With r²SCAN, we obtain for AlInMgTe4 (I-4) (under uniaxial strain of -2% in the [100] direction) an average volume per atom of 34 Å³/atom.
With HSE12s, we obtain for NiRhCo2La2 (C2/m) (remark: doubtful: it relaxed to a cell whose proportions differ from the given one's by over 8%) an average volume per atom of 19 Å³/atom.
With PET-OMat-S (machine-learned potential), we obtain for HfCo2Si2 (I4/mmm) (-2% (110) biaxial strain) an average volume per atom of 13 Å³/atom.
Calculations on Bi3AuCu (P21/m) with r²SCAN yield an average volume per atom of 26 Å³/atom.
Calculations on PbPdF6 (R-3) (-1% (0001) biaxial strain) with HSE (remark: doubtful: it relaxed to a cell whose proportions differ from the given one's by over 8%) yield an average volume per atom of 18 Å³/atom.
With DFT-LDA, we obtain for MgTi2C (R3m) an average volume per atom of 15 Å³/atom.
Calculations on GaBiO3 (Cm) (at 9 GPa) with GGA-PBEsol yield an average volume per atom of 12 Å³/atom.
With MACE-MPA-0 (machine-learned potential), we obtain for La4Mg3Ga (R-3m) an average volume per atom of 30 Å³/atom.
Calculations on 1T-PtS2 (P-3m1) (-3% biaxial strain in the (10-10) plane) with rVV10 yield an average volume per atom of 18 Å³/atom. Measurements on unstrained PtS2 (P-3m1) find a volume of 18.26 Å³/atom (diffraction).
Calculations on germanium telluride (Cmcm) with PET-MAD-S 1.6 (machine-learned potential) yield an average volume per atom of 27 Å³/atom. As measured, GeTe (Fm-3m) has a volume of 27.27 Å³/atom (diffraction).
With r²SCAN, we obtain for AgIn (P63/mmc) an average volume per atom of 23 Å³/atom.
With r²SCAN, we obtain for SnInNaF6 (P312) (+1% (0001) biaxial strain) an average volume per atom of 18 Å³/atom.
With r2SCAN+rVV10, we obtain for CoCuP (F-43m) an average volume per atom of 12 Å³/atom.
With r²SCAN, we obtain for In2Ga3Sb5 (I-4m2) an average volume per atom of 31 Å³/atom.
Calculations on SnMoS2Se2 (P-6m2) with SCAN+rVV10 yield an average volume per atom of 22 Å³/atom.
Calculations on Ga5AlP4As2 (P3m1) (+2% uniaxial strain along [11-20]) with WC yield an average volume per atom of 22 Å³/atom.